Compound & Symmetry & System & Method & Remark & Result & experimental value \\
\hline
CsHgBr3 & Pm-3m & on the lattice of CsCdBr3 & SCAN & doubtful & DOS near E$_{F}$ (about ±0.2 eV) 0.123 states/eV per atom & - \\
MgCN$_{2}$ & C2/m & - & DFT (PBEsol) & - & a 5.639 Å; cell parameter along the b axis 3.254 Å; unit-cell parameter c 5.084 Å; mass density 2.468 g/cm³; avg. NN distance r$_{NN}$ 1.471 Å; mean Mg–neighbor distance (6 nearest neighbors) 2.192 Å & - \\
rock-salt AgCl & Fm$\bar{3}$m & - & DFT-LDA & - & bulk modulus B$_{0}$ 70 GPa & bulk modulus = 43.4 GPa (295 K, calculated from measured elastic constants) \\
ScAl3 & Pm-3m & on the lattice of LiAl3 & DFT (PBE) & - & DOS near E$_{F}$ (about ±0.2 eV) 0.290 states/eV per atom; mean magnitude of the group velocity on the Fermi surface 8.050 10⁵ m/s & - \\
rock-salt CaSe & - & biaxially strained by -1% in the (001) plane & PET-MAD-S 1.6 (machine-learned potential) & - & average volume per atom 25.8 A^3/atom & - \\
RbYS$_{2}$ & R$\bar{3}$m & biaxially strained by +1.6% in the (0001) plane & DFT (PBEsol) & - & second-order elastic constant C$_{33}$ 76.05 GPa; second-order elastic constant C$_{44}$ 27.13 GPa; E(ε) − E(0) 3.998 meV per atom; average in-plane stress (σ$_{xx}$ + σ$_{yy}$)/2 (tensile > 0) 1.505 GPa; ν$_{VRH}$ 0.234; polycrystalline longitudinal sound velocity 4.664 km s⁻¹ & - \\
TiTaZrAl$_{5}$ & P4/mmm & - & DFT (PBEsol) & - & average volume per atom 16.5 A^3/atom & - \\
cubic BAs & - & (001)-plane biaxial strain: +3%, cell clamped out of plane & DFT (PBEsol) & - & hole eff. mass (directional harmonic avg.) 0.215 m_0; E(ε) − E(0) 24.82 meV per atom; average in-plane stress (σ$_{xx}$ + σ$_{yy}$)/2 (tensile > 0) 9.197 GPa & - \\
TaWSi$_{4}$ & P4/mmm & - & DFT (PBE) & - & DOS near E$_{F}$ (about ±0.2 eV) 0.217 states/eV per atom & - \\
Ge$_{2}$SiC & P$\bar{4}$m2 & biaxially strained by -1.5% in the (001) plane & DFT (PBEsol) & - & average volume per atom 16.0 A^3/atom & - \\
alpha-Ti & - & biaxially strained by -2.4% in the (0001) plane & spline MEAM (force field) & - & average volume per atom 16.9 A^3/atom & unstrained Ti (P63/mmc): volume = 17.66 Å³/atom (diffraction) \\
ordered MoGe$_{0.5}$Si$_{1.5}$ & P4mm & - & DFT (PBEsol) & - & resistivity ρ at 300 K 16.5 micro-ohm cm & - \\